{"compound": "PtNiSi2", "space_group": "Pmn21, #31", "method": "LDA", "remark": "doubtful: it includes the strain energy of another functional's geometry", "formation enthalpy [eV/atom]": -0.6}
{"compound": "GaCBr", "system": "sheet, two layers, parallel, Br over Ga", "method": "PBE+D3(BJ)", "work function [eV]": 5.5}
{"compound": "Fe4Co2AgAu", "space_group": "Pmmm", "system": "1 + 1 superlattice", "method": "PBE", "atomic volume [Å^3/atom]": 13}
{"compound": "ordered Mg0.5Zn0.5S", "space_group": "P3m1, #156", "method": "PBEsol", "atomic volume [Å^3/atom]": 21}
{"compound": "FeRuCo2Ni2", "space_group": "Pc, #7", "system": "2/2 superlattice", "method": "MACE-MPA-0 (machine-learned potential)", "formation enthalpy [eV/atom]": 0.1}
{"compound": "InGaTe2", "system": "sheet, two layers, turned 180°, Te over a hollow", "method": "PBE+D3(BJ)", "interlayer binding energy of the bilayer [J m-2]": 0.314}
{"compound": "KNaTaNbO6", "space_group": "R3", "system": "2 + 2 superlattice", "method": "PBE", "density ρ [g/cc]": 5.552, "avg. NN distance rNN [Å]": 2.082, "lattice parameter along the a axis [Å]": 5.669, "unit cell dimension c [Å]": 27.85, "average distance d_avg from Na to the 6 nearest atoms [Å]": 2.690, "average distance d_avg from K to the 6 nearest atoms [Å]": 2.795}
{"compound": "CdZnSeS", "space_group": "Pmm2", "system": "1 + 1 superlattice", "method": "HSE06@PBE", "computed band gap [eV]": 1.8, "observed": "Cd0.5Zn0.5S0.5Se0.5 (wurtzite, P63mc): band gap 2.43 eV (film, 300 K, optical transmission)"}
{"compound": "HfSnGeSiO8", "space_group": "Cmm2, #35", "system": "1/1 superlattice", "method": "PBEsol", "me* [m_e]": 0.33}
{"compound": "ordered Zr0.5Ti0.5Ge", "space_group": "Pmn21, #31", "method": "PBE", "atomic volume [Å^3/atom]": 18}
{"compound": "CuRuRhNiAl4", "space_group": "Pm", "system": "2 + 2 superlattice", "method": "SCAN", "density of states N(E) averaged over approximately EF ± 0.4 eV [states/eV per atom]": 0.324}
{"compound": "ThAu", "space_group": "Cmcm, #63", "method": "r²SCAN", "remark": "doubtful: it includes the strain energy of another functional's geometry", "formation enthalpy [eV/atom]": -0.7}
{"compound": "ordered InSe0.5S0.5", "system": "2D form, double layer, interlayer rotation 180°, Se at the S top site", "method": "r²SCAN+D4", "remark": "doubtful", "IP [eV]": 6.4}
{"compound": "Li2Mg2BiAs", "space_group": "P4mm", "system": "1 + 1 superlattice", "method": "PET-OMat-S (machine-learned potential)", "compression modulus [GPa]": 41}
{"compound": "CoNiGeSi", "space_group": "Pmm2", "method": "optB88-vdW", "density of states N(E) averaged over approximately EF ± 0.4 eV [states/eV per atom]": 0.478}
{"compound": "Cd3HgSeSTe2", "space_group": "P3m1, #156", "system": "1/1 superlattice", "method": "LDA", "remark": "doubtful", "elastic constant C44 [GPa]": 12.11, "Poisson's ratio (Hill)": 0.384, "polycrystalline longitudinal sound velocity [km s⁻¹]": 3.276, "vt (polycrystal) [km s⁻¹]": 1.422, "Debye temperature from elastic constants [K]": 154.3}
{"compound": "TaWSe4", "space_group": "P-6m2", "method": "r²SCAN", "remark": "doubtful: it includes the strain energy of another functional's geometry", "formation enthalpy [eV/atom]": -0.8}
{"compound": "In3GaAl2As6", "space_group": "P-4m2, #115", "method": "PBE+D3", "me* [m_e]": 0.04}
{"compound": "SrGe2", "space_group": "P6/mmm, #191", "method": "LDA", "computed band gap [eV]": 0.0}
{"compound": "Ge2P2Te", "system": "2D form, parallel bilayer, P-on-Ge stacking", "method": "PBE+D3(BJ)", "density of states N(E) averaged over approximately EF ± 0.2 eV [states/eV per atom]": 0.385, "interlayer binding energy of the bilayer [J m-2]": 0.515}
{"compound": "YAlN2", "space_group": "P3m1", "method": "PET-MAD-S 1.6 (machine-learned potential)", "elastic constant C44 [GPa]": 35.69, "ω_max(Γ) of the simulation cell [1/cm]": 742.7}
{"compound": "W3Re", "space_group": "P2/m, #10", "method": "r²SCAN", "atomic volume [Å^3/atom]": 16}
{"compound": "Ce2TeI2", "system": "sheet", "method": "PBE+D3(BJ)", "magnetic moment per atom [μ_B/atom]": 0.5}
{"compound": "CdF2", "system": "2D form, parallel-stacked bilayer with F directly above non-interfacial F", "method": "LDA", "interlayer binding energy of the bilayer [J m-2]": 0.300}